First-principles data

HSE06 run on Mg2GaSi (Amm2) finished: density of states within about 0.2 eV of the Fermi energy = 0.151 states/eV per atom, average v_F = 10.59 10⁵ m/s, Voigt–Reuss–Hill shear modulus = 33.62 GPa, VRH-averaged elastic modulus E = 85.17 GPa, isotropic Poisson ratio (VRH) = 0.267, aggregate compressional wave velocity V_P = 5.801 km s⁻¹
AM05 run on A15 Nb3Ir, (001)-plane biaxial strain: +1%, cell clamped out of plane finished: calculated band gap = 0.00 eV [experimental value: unstrained Nb3Ir (Pm-3n): band gap 0 eV (a metal, no gap)]
PET-OMAD-S (machine-learned potential) run on Al3PAs2 (P3m1), uniaxially strained by +1% along [1-100] finished: direction-averaged lattice contribution to the thermal conductivity at 300 K = 42.93 W/m-K, lattice thermal conductivity κ_⊥ (normal to c) at 300 K = 47.86 W/m-K, c-axis κ_lat at 300 K = 33.07 W/m-K, Tr(κ_L)/3 at 300 K with zero isotopic mass variance = 42.93 W/m-K
HSE06 run on Cd2HgMgS4 (Pmm2) finished: calculated direct gap E_g,dir = 1.973 eV
r²SCAN run on NiTi (P21/m), +2.4% shear strain between [100] and [010] finished: density of states within about 0.2 eV of the Fermi energy = 0.507 states/eV per atom, average v_F = 2.661 10⁵ m/s, total energy per atom referenced to zero strain = 2.277 meV per atom, shearing stress (τ) = 2.229 GPa
r2SCAN+SOC run on theta-TaN (P-6m2) finished: density of states within about 0.2 eV of the Fermi energy = 0.028 states/eV per atom
PET-OMat-S (machine-learned potential) run on Mg6HgS6Se (R3m) finished: softest optical mode frequency at q = 0 (negative if unstable) = 23.57 cm^-1
WC run on HfCuGe (P6_3/mmc) finished: density of states within about 0.2 eV of the Fermi energy = 0.355 states/eV per atom
GFN1-xTB (tight binding) run on zinc-blende Si0.5Ge0.5 (F-43m), (110)-plane biaxial strain: +2.4%, cell clamped out of plane finished: softest optical mode frequency at q = 0 (negative if unstable) = 294.5 cm^-1
PET-OMat-S (machine-learned potential) run on SrBaCu2As2 (P-3m1) finished: cell volume per atom = 24.2 A^3/atom
PBEsol run on AgCu2PSe4 (I-42m) finished: heat of formation = -0.12 eV atom⁻¹
r²SCAN run on W3Pt6Co2Cu (Cmmm) finished: mass density = 18.22 g/cm³, average nearest-neighbour interatomic distance = 2.703 angstrom, cell parameter a = 3.898 angstrom, b = 11.68 angstrom, c = 7.617 angstrom, mean separation ⟨d⟩ between copper and its 12 closest neighbors = 2.720 angstrom
vdW-DF2 run on WZn2Ga (P4/mmm) finished: density of states within about 0.2 eV of the Fermi energy = 0.689 states/eV per atom, average v_F = 3.853 10⁵ m/s, Voigt–Reuss–Hill shear modulus = 31.42 GPa, VRH-averaged elastic modulus E = 85.72 GPa, elastic stiffness coefficient c11 = 131.7 GPa, elastic stiffness coefficient c12 = 112.5 GPa
optPBE-vdW run on RbNaCdF6 (P312) finished: cell volume per atom = 19.4 A^3/atom
PBEsol run on Cd2MnSe3 (P6_3mc) (remark: not the ground state) finished: cell volume per atom = 26.9 A^3/atom
PET-OMat-S (machine-learned potential) run on YAlSn (P-6m2) finished: cell volume per atom = 24.0 A^3/atom
PET-OMAD-S+D3(BJ) (machine-learned potential) run on NaCl-type BaO, at a pressure of 4 GPa finished: cell volume per atom = 19.4 A^3/atom
optPBE-vdW run on ScPdSn (P6_3mc) (remark: doubtful) finished: density of states within about 0.2 eV of the Fermi energy = 0.830 states/eV per atom
rigid-ion Morse (force field) run on Mg6ZnO7 (I4/mmm) (remark: without LO-TO splitting) finished: highest-frequency Γ mode without LO–TO splitting = 699 cm^-1
r²SCAN run on ZnY2GeO6 (R-3) finished: heat of formation = -2.79 eV atom⁻¹
LDA run on AlB3P4 (R3m) finished: calculated band gap = 0.00 eV
HSE06 run on ordered PbGe0.25Sn0.75 (Cmm2), uniaxially strained by +1.2% along [001] finished: density of states within about 0.2 eV of the Fermi energy = 0.123 states/eV per atom, total energy per atom referenced to zero strain = 0.589 meV per atom, longitudinal stress in uniaxial tension (+) or compression (−) = 0.413 GPa
r²SCAN run on SrMg2Rh (R3m) finished: density of states within about 0.2 eV of the Fermi energy = 0.455 states/eV per atom, average v_F = 5.353 10⁵ m/s, ħω_p (directional average) = 3.978 eV, basal-plane Drude plasma energy ħω_p = 4.359 eV, intraband plasma energy for polarisation parallel to the c axis = 3.078 eV, ρ_0λ averaged over transport directions = 19.68 10⁻¹⁶ Ω m²
PBEsol run on CaPdN (P42/mmc) finished: heat of formation = -0.61 eV atom⁻¹
optB88-vdW run on Cu2OSe (I-42d) (remark: doubtful: it includes the strain energy of another functional's geometry) finished: heat of formation = -0.37 eV atom⁻¹
HSE06 run on ζ′-Au5Sn, at a pressure of 20 GPa (remark: without LO-TO splitting) finished: highest-frequency Γ mode without LO–TO splitting = 179 cm^-1
LDA run on HfTiZn2 (P4/mmm) (remark: doubtful: it includes the strain energy of another functional's geometry) finished: formation energy referenced to the P4/mmm phases of TiZn and HfZn = 22.84 meV per atom
LDA run on LaTaC2 (R-3m) finished: calculated band gap = 0.00 eV
HSE03 run on ordered W0.2Mo0.8 (C2/m) finished: cell volume per atom = 15.5 A^3/atom
HISS run on BaNbSbO6 (Cm) (remark: doubtful) finished: CBM effective mass = 3.56 m_e
PBEsol run on Hf4NiZn (Cmmm) (remark: without LO-TO splitting) finished: highest-frequency Γ mode without LO–TO splitting = 185 cm^-1
LDA run on ScMoN3 (Ama2), (100) biaxial strain, ε = +4.5% finished: calculated band gap = 0.97 eV